DFT results

Zr2NbB4 (zirconium niobium boride) in #71
functional: rev-vdW-DF2
density of states within about 0.2 eV of the Fermi energy: 0.389 states/eV per atom

RbGeO in #139, at 3 GPa
functional: DFT (PBEsol)
density of states within about 0.2 eV of the Fermi energy: 0.253 states/eV per atom

Au-Ag compound Au8Ag in #139
functional: HISS
density of states within about 0.2 eV of the Fermi energy: 0.222 states/eV per atom

Fe-Pt-Zn compound FePt2Zn in #123
functional: PBEsol+SOC
density of states within about 0.2 eV of the Fermi energy: 0.488 states/eV per atom
largest atomic spin magnetic moment: 2.938 μB
largest absolute orbital contribution to an atom's magnetic moment: 0.066 μB

L10 NiPt in P4/mmm, +2.4% biaxial strain in the (100) plane
functional: WC
density of states within about 0.2 eV of the Fermi energy: 1.562 states/eV per atom
⟨vF⟩: 3.082 10⁵ m/s
spin polarisation of the electronic states near the Fermi level: -46.46 %
largest atomic spin magnetic moment: 0.689 μB
lab value: unstrained Ni0.5Pt0.5 (alloy, Fm-3m): ordered moment = 0.28 μB (for Ni, magnetic diffuse neutron scattering)

YRu2Cd3 in P6/mmm, at 15 GPa
functional: DFT (LDA)
density of states within about 0.2 eV of the Fermi energy: 0.887 states/eV per atom

carbon ditelluride (CTe2) in #64, at 4 GPa
functional: r²SCAN+D3(BJ)
density of states within about 0.2 eV of the Fermi energy: 0.133 states/eV per atom

Ba-Ir-Au compound Ba2IrAu in #160, +2.4% equibiaxial strain in (0001), other strain components zero
functional: DFT (LDA)
remark: doubtful: the average over energy may be far from the value at the Fermi level itself, and can even change the other way
density of states within about 0.2 eV of the Fermi energy: 0.749 states/eV per atom